DFT results

MN15 gives hafnium germanate (#141) a calculated bandgap energy of 8.2 eV.
DFT (r2SCAN) predicts that Ga2In2AsSb3 (R3m) has a ρ of 5.506 g/cc, a mean nearest-neighbour (NN) spacing of 2.665 Å, an a of 4.413 Å, a cell parameter along the c axis of 43.42 Å and a mean distance d_avg of the 4 nearest atoms from the In site of 2.760 Å.
DFT (r2SCAN) predicts that InAsS₄ (#82) has a heat of formation of -0.3 eV/atom.
DFT-PBEsol gives MgCu2SiS4 (Pmn21) (+1% biaxial strain in the (001) plane) an atomic volume of 19 Å³/atom. As measured, unstrained MgCu2SiS4 (Pmn21) has a volume of 18.83 Å³/atom (293 K, diffraction).